According to PBE+rVV10L, InNaO (No. 123) (biaxial ε∥ = -1.2%, (001) plane) has an electronic density of states near the Fermi level (within about 0.2 eV) of 0.221 states/eV per atom, an average Fermi velocity of 5.577 10⁵ m/s, a ΔE vs. the undeformed cell of 1.765 meV per atom and an average in-plane normal stress (+ tensile, − compressive) of -1.211 GPa.

At the DFT-LDA level, Ca3CrN3 (No. 176) (under 5 GPa pressure) (remark: doubtful) shows an electronic density of states near the Fermi level (within about 0.4 eV) of 0.513 states/eV per atom.

At the DFT (PBE) level, PtNiGeSi (No. 99) (biaxial ε∥ = +1.5%, (010) plane) shows a lattice parameter c of 5.075 angstrom, a mass per unit volume of 10.30 g/cm^3, an avg. NN distance rNN of 2.487 angstrom, a shortest Ge nearest-neighbour distance of 2.500 angstrom, a d_max from Ge to its first coordination shell of 2.553 angstrom and a strain along the (010) plane normal of -2.295 %.

According to r2SCAN meta-GGA, HfGeW2O10 (No. 25) (remark: doubtful: it includes the strain energy of another functional's geometry) has a ΔEf of -2.4 eV/atom.

According to WC, Co3NiSi8 (No. 12) (biaxial ε∥ = +3%, (100) plane) has a theoretical bandgap of 0.0 eV.

At the DFT (PBEsol) level, iron monoboride (No. 62) shows a volume per atom of 8 Å³ per atom. Experiment gives it a volume of 8.23 Å³/atom (300 K, diffraction).

At the r2SCAN meta-GGA level, CuZnAlP2 (No. 47) shows a theoretical bandgap of 0.0 eV.

At the DFT (PBEsol) level, CdZnS2 (P-4m2) (+2.25% biaxial strain in the (001) plane, other dimensions held) shows a wavenumber of the lowest-lying optical phonon at the Brillouin zone centre (negative if imaginary) of 73.56 cm-1.

According to MACE-MPA-0 (machine-learned potential), PbSi5C5Sn (No. 156) has a ΔEf of 0.2 eV/atom.

At the DFT-LDA level, zinc-blende magnesium sulphide shows an average ε∞ of 4.154, a mean long-wavelength refractive index of 2.038 and an optical birefringence (extraordinary minus ordinary) of 0.000. Measurements on MgS (B1, Fm-3m) find a refractive index of 2.271 (at 589 nm). Measurements on MgS (rock-salt, Fm-3m) find an electronic permittivity of 5.11.

At the DFT (PBE) level, molybdenum diarsenide (No. 12) ([001], [010] shear strain component = +1.8%) shows an electronic density of states near the Fermi level (within about 0.2 eV) of 0.357 states/eV per atom.

At the rigid-ion Morse (force field) level, lithium metagermanate (No. 36) (biaxial ε∥ = +0.5%, (010) plane) (remark: without LO-TO splitting) shows a top zone-centre optical mode of 911 cm-1.

At the PET-OMat-S (machine-learned potential) level, ZrSi3C2Ge2 (No. 156) shows a wavenumber of the lowest-lying optical phonon at the Brillouin zone centre (negative if imaginary) of 57.80 cm-1.

At the WC level, pyrochlore cadmium pyrotantalate shows a volume per atom of 13 Å³ per atom. Experimentally, it has a volume of 12.71 Å³/atom (diffraction).

According to DFT (PBE), Cs2Au2I3Cl3 (Fmm2) has a ΔEf of -1.0 eV/atom.

At the r2SCAN meta-GGA level, Th2N2Se (No. 139) shows a wavenumber of the lowest-lying optical phonon at the Brillouin zone centre (negative if imaginary) of 51.88 cm-1, an average ε∞ of 7.752 and a mean long-wavelength refractive index of 2.784.